Simulation summary

## CuSe3 [P4/mmm]
PBE+D3(BJ) results
cell volume per atom: 20.9 Å³/atom

## β-NbRu
SCAN results
cell volume per atom: 15.6 Å³/atom
lab value: volume 16.14 Å³/atom (diffraction)